First-principles data

tetragonal Sn2LiNa5 [I-42d, tetragonal]
functional: r²SCAN
mean atomic volume: 25.9 Å^3/atom

Li5CuIn3 [P3m1]
functional: r²SCAN
mean atomic volume: 17.4 Å^3/atom

orthorhombic Os2NaO5Cl2 [Amm2, orthorhombic]
functional: r²SCAN
mean atomic volume: 16.2 Å^3/atom

rhombohedral HfGaInS5 [R3m, rhombohedral]
functional: r2SCAN+rVV10
mean atomic volume: 22.3 Å^3/atom

monoclinic NaAsS2 [P21/c, monoclinic]
functional: r2SCAN+rVV10
mean atomic volume: 22.9 Å^3/atom
measured: volume = 23.13 Å³/atom (diffraction)

orthorhombic AuBTe2 [Ibam, orthorhombic]
functional: r2SCAN+D4
mean atomic volume: 24.4 Å^3/atom

LiCoO2 [Fd-3m]
functional: r2SCAN+rVV10
mean atomic volume: 7.8 Å^3/atom
measured: LiCoO2 (R-3m): volume = 8.04 Å³/atom (298 K, diffraction)

cubic AlMnCrW [F-43m, cubic]
functional: PBE
mean atomic volume: 13.2 Å^3/atom